When L12 TiPd3 (Pm-3m) is calculated with r2SCAN meta-GGA, the unit-cell parameter a is 3.893 Å. Experiment gives it a = 3.82 Å (diffraction).
We ran RPBE on SrAu5 (P6/mmm) and found that its unit-cell parameter a is 5.7864 Å and its cell length c is 4.691 Å. Experimentally, it has a = 5.627, c = 4.616 Å (diffraction).
When polar orthorhombic (Pca21) ZrO$_{2}$ with La on 6.25% of the cation sites and Ta on 6.25% of the cation sites (fully relaxed, single Zr$_{28}$La$_{2}$Ta$_{2}$O$_{64}$ SQS) is calculated with r2SCAN meta-GGA (remark: not checked against measurements), the a lattice parameter is 5.309 Å, the b lattice parameter is 5.108 Å and the cell length c is 5.130 Å.
When polar o-Hf$_{0.5}$Zr$_{0.5}$O$_{2}$ with 6.25% of the cations replaced by Sc and 1.56% of the O sites left vacant as compensation ((001) film, +2% biaxial strain, one Hf$_{15}$Zr$_{15}$Sc$_{2}$O$_{63}$ SQS) is calculated with r2SCAN meta-GGA (remark: not checked against measurements), the a lattice parameter is 5.362 Å, the b lattice parameter is 5.152 Å and the cell length c is 5.033 Å.
We ran r²SCAN+rVV10 on the 180° domain wall on (10-10) in wurtzite Ga0.917B0.083N (the zigzag inversion boundary IDB*, one random arrangement of 216 sites) and found that its a-axis lattice parameter (single domain) is 3.124 Å and its unit-cell parameter c in the single-domain state is 5.096 Å.
When A15 Mo$_{3}$Al is calculated with GGA-PBEsol, the unit-cell parameter a is 4.9201 Å. As measured, Mo3Al (Pm-3n) has a = 4.95 Å (A15).
When zb-Al$_{0.67}$Sc$_{0.33}$N:In with In on 8.33% of cation sites (fully relaxed, single Al$_{28}$Sc$_{16}$In$_{4}$N$_{48}$ SQS) is calculated with DFT-LDA (remark: not checked against measurements), the a lattice parameter is 4.542 Å.
We ran DFT-LDA on a periodic stack of TiO$_{2}$ and ZrO$_{2}$ (100) layers sharing one rutile lattice (period of 3 + 1 cation planes, relaxed to zero stress, P2, referred to the parent rutile axes) (remark: not checked against measurements) and found that its unit cell parameter a is 4.619 Å, its b-axis lattice constant is 4.608 Å, its unit-cell dimension c is 3.016 Å, its V per formula unit is 32.10 Å³ and its maximum lattice angle deviation from 90° is 0.3 deg.
We ran r2SCAN meta-GGA on halite-structured Al$_{0.75}$Sc$_{0.25}$N with a cation-site Hf occupancy of 8.33% and an anion-site C occupancy of 8.33% (fully relaxed, single Al$_{32}$Sc$_{12}$Hf$_{4}$C$_{4}$N$_{44}$ SQS) (remark: not checked against measurements) and found that its a lattice parameter is 4.247 Å.
When wurtzite-type Al$_{0.67}$Sc$_{0.33}$N with calcium substituted on 8.33% and hafnium on 8.33% of the cation sites (fully relaxed, single Al$_{24}$Sc$_{16}$Hf$_{4}$Ca$_{4}$N$_{48}$ SQS) is calculated with GGA-PBEsol (remark: not checked against measurements), the a lattice parameter is 3.404 Å and the cell length c is 4.879 Å.
When layered hexagonal (held flat) AlN with Sc on 50% of the cation sites (stress-free, one quasi-random Al24Sc24N48 cell) is calculated with r2SCAN meta-GGA, the a lattice parameter is 3.503 Å and the cell length c is 4.351 Å.
When zinc blende AlN with Yb on 25% of the cation sites (stress-free, one quasi-random Al36Yb12N48 cell) is calculated with r2SCAN meta-GGA (remark: not checked against measurements), the a lattice parameter is 4.563 Å.
We ran r²SCAN+rVV10 on anatase-phase TiO$_{2}$ in which hafnium replaces 5 of the titanium atoms in 8 formula units (P2, one SQS, σ$_{ij}$ = 0, ideal anatase frame with a ≤ b) (remark: not checked against measurements) and found that its unit cell parameter a is 3.904 Å, its b-axis lattice constant is 3.904 Å, its unit-cell dimension c is 10.183 Å, its V per formula unit is 38.79 Å³ and its maximum lattice angle deviation from 90° is 0.2 deg.
We ran r²SCAN+rVV10 on the 180° domain wall on (11-20) in wurtzite Zn0.917Cd0.083O (the armchair inversion boundary, one random arrangement of 240 sites) and found that its a-axis lattice parameter (single domain) is 3.255 Å and its unit-cell parameter c in the single-domain state is 5.238 Å.
We ran r²SCAN+rVV10 on wurtzite AlN with Ti on 2.08% of the cation sites and C on 2.08% of the anion sites (stress-free, one quasi-random Al47TiCN47 cell) (remark: not checked against measurements) and found that its a lattice parameter is 3.113 Å and its cell length c is 4.972 Å.
When polar orthorhombic (Pca21) Hf0.5Zr0.5O2 with Y on 6.25% of the cation sites and Ta on 6.25% of the cation sites (stress-free, one quasi-random Hf14Zr14Y2Ta2O64 cell) is calculated with GGA-PBEsol (remark: not checked against measurements), the a lattice parameter is 5.247 Å, the b lattice parameter is 5.044 Å and the cell length c is 5.066 Å.
We ran r²SCAN+rVV10 on layered hexagonal Al$_{0.67}$Sc$_{0.33}$N doped with 8.33 cat% Ga, held flat (ε$_{xx}$ = ε$_{yy}$ = -2% referred to the wurtzite phase's (0001) plane, one SQS realization, Al$_{28}$Sc$_{16}$Ga$_{4}$N$_{48}$) (remark: not checked against measurements) and found that its a lattice parameter is 3.201 Å and its cell length c is 4.638 Å.
We ran GGA-PBEsol on NaCl-type AlN with 8.33% Ca and 8.33% Ti substitution on the cation sublattice (fully relaxed, single Al$_{40}$Ca$_{4}$Ti$_{4}$N$_{48}$ SQS) (remark: not checked against measurements) and found that its a lattice parameter is 4.139 Å.
We ran r²SCAN+rVV10 on a periodic stack of TiO$_{2}$ and SiO$_{2}$ (001) layers sharing one rutile lattice (fully relaxed C2/m cell, repeat of 7 + 1 cation layers, referred to ideal rutile axes, a no longer than b) (remark: not checked against measurements) and found that its unit cell parameter a is 4.536 Å, its b-axis lattice constant is 4.536 Å, its unit-cell dimension c is 2.922 Å, its V per formula unit is 30.07 Å³ and its maximum lattice angle deviation from 90° is 0.1 deg.
When wurtzite Al$_{0.75}$Sc$_{0.25}$N with 8.33% Ga on the cation sublattice ((0001) film, 0% biaxial strain, one Al$_{32}$Sc$_{12}$Ga$_{4}$N$_{48}$ SQS) is calculated with DFT-LDA (remark: not checked against measurements), the a lattice parameter is 3.204 Å and the cell length c is 4.973 Å.
We ran GGA-PBEsol on perovskite-phase SrHfO$_{3}$ with 1 scandium and 1 tantalum co-substituted for hafnium in every 8 formula units (lowest-energy configuration found, zero stress, space group P-1, pseudocubic axes with a ≤ b ≤ c) (remark: not checked against measurements) and found that its unit cell parameter a is 4.056 Å, its b-axis lattice constant is 4.059 Å, its unit-cell dimension c is 4.060 Å, its V per formula unit is 66.84 Å³, its average cation–anion–cation bond angle between linked octahedra is 157.3 deg and its maximum lattice angle deviation from 90° is 0.4 deg.
When yttrium- and gallium-doped Pca2_1 ZrO$_{2}$ with the two dopants on 3.12% and 3.12% of the cation sites respectively and 1.56% of the O sites vacant for charge compensation (fully relaxed, single Zr$_{30}$YGaO$_{63}$ SQS) is calculated with DFT-LDA (remark: not checked against measurements), the a lattice parameter is 5.202 Å, the b lattice parameter is 5.024 Å and the cell length c is 5.044 Å.
When wurtzite-type GaN with magnesium substituted on 25% and molybdenum on 8.33% of the cation sites (fully relaxed, single Ga$_{32}$Mg$_{12}$Mo$_{4}$N$_{48}$ SQS) is calculated with r²SCAN+rVV10 (remark: not checked against measurements), the a lattice parameter is 3.250 Å and the cell length c is 5.209 Å.
When Na$_{2}$Tl (C222$_{1}$, no. 20) (cell edges ordered a < c < b) is calculated with r2SCAN meta-GGA, the unit-cell parameter a is 8.842 Å, the b lattice parameter is 13.886 Å and the cell length c is 11.604 Å. When Na2Tl (C2221) is measured, a = 8.88, b = 13.935, c = 11.693 Å (diffraction, on the paper's own axes).